Simulation summary

B3LYP gives pyrite FeS2 (Pa-3) (remark: of the electrons alone, at long wavelengths) an optical index n of 3.07 and a birefringence of 0.000. Experiment gives it a refractive index of 2.6 (at 550 nm). PBEsol predicts that double perovskite Ca2AlTaO6 has a mean atomic volume of 11.0 Å3/atom. RPBE predicts that delafossite CuInO2 has a heat of formation of -1.00 eV/atom. HSEsol predicts that monoclinic LiBO2 has a mean atomic volume of 9.1 Å3/atom. As measured, it has a volume of 9.26 Å³/atom (diffraction).